Sc6InN7 (space group R-3m), +4.5% biaxial strain in the (0001) plane | PBEsol | out-of-plane strain normal to (0001): -2.171 %
Al1 As3 Ga3 Sb1 (space group Amm2) | PBEsol (remark: doubtful: the gap is so narrow that the bands may be inverted) | CBM effective mass: 0.04 m₀
O2 Sn1 Zn1 (space group P4mm) | LDA+U (remark: doubtful) | hole eff. mass (directional harmonic avg.): 1.074 m₀
HfNb2CN2 (space group P-3m1) | PBE | volume: 11.3 Å^3/atom
Mo1 S1 Se1 (space group P63mc) | LDA | theoretical bandgap: 0.62 eV; vs observed: Mo1 S1 Se1 (P3m1): optical gap 1.78 eV (film, 1 layer, 0 K, photoluminescence of the neutral exciton)
GdLuO3 (space group P3m1) | PBE | lowest optical phonon frequency at Γ (imaginary shown as negative): 97.52 1/cm
PbSnBi2 (space group P-6m2) | PET-MAD-S 1.6 (machine-learned potential) | volume: 40.0 Å^3/atom
ordered Ga0.5Al0.5N (space group P3m1), ordered, space group P3m1, 50% unlike pairs | PBEsol | E − E(P3m1 order, 17% unlike pairs): 2.050 meV atom⁻¹
MoCl3 (molybdenum trichloride), ultrathin sheet, isotropic in-plane strain of +2.4% | HSE06@PBE | theoretical bandgap: 0.62 eV
TiS2 (space group P-3m1), +2.25% uniaxial strain along [11-20], other dimensions held | LDA | average Fermi velocity: 3.292 10⁵ m/s | total energy per atom referenced to zero strain: 4.389 meV atom⁻¹ | uniaxial stress (+ tensile, − compressive): 3.550 GPa
Mg4 O8 Si1 Sn1 (space group F-43m), -1.5% (001) biaxial strain | PBE | theoretical bandgap: 3.06 eV
TaNbRu6 (space group P4/mmm) | r2SCAN | ΔEf: -0.18 eV atom⁻¹
Ge1 In2 O7 Si1 (space group Cm), uniaxial strain ε = -1.6% along [001] | GLLB-SC | theoretical lowest direct band-gap energy E_dir: 5.014 eV
B2 N1 P1 (space group R3m), +2% (0001) biaxial strain | PET-MAD-S 1.6 (machine-learned potential) (remark: without LO-TO splitting) | highest Γ-point phonon frequency: 1006 1/cm
Al3 As3 Ga2 Sb2 (space group R3m), ε_biax = +3% in the (11-20) plane, all other strains zero | PBEsol | ⟨dNN⟩: 2.559 Å | shortest As nearest-neighbour distance: 2.512 Å | largest As–ligand distance in the first coordination shell: 2.586 Å
Ba2TiNbO6 (space group P4/mmm) | LDA | near-Fermi-level density of states (DOS, window half-width ≈ 0.2 eV): 0.194 states/eV per atom
Au4 Cl1 N1 (space group I-4m2) | PBEsol | ΔEf: 0.58 eV atom⁻¹
Hg2 Te3 Zn1 (space group Imm2), uniaxial strain ε = +1% along [010] | PBE | volume: 34.4 Å^3/atom
WSeTe, sheet, +3% biaxial strain in its plane | HSE06@PBE | theoretical bandgap: 1.42 eV
MgZnO2 (space group P3m1) | WC (remark: doubtful) | hole eff. mass (directional harmonic avg.): 0.740 m₀
Ba1 Ca1 Mn2 O6 (space group P4/mmm) | PBE (remark: not the ground state) | ΔEf: -2.17 eV atom⁻¹
Bi1 Sb3 Se1 Te5 (space group Cm) | r²SCAN+D3(BJ)-ATM | volume: 33.1 Å^3/atom
Co8 Cu1 Nb1 Ti2 (space group Pmm2), +1% (001) biaxial strain | MACE-MPA-0 (machine-learned potential) | volume: 12.5 Å^3/atom
Al4PN3 (space group P-43m) | r2SCAN (remark: doubtful: the gap is so narrow that the bands may be crossed or inverted) | theoretical lowest direct band-gap energy E_dir: 0.227 eV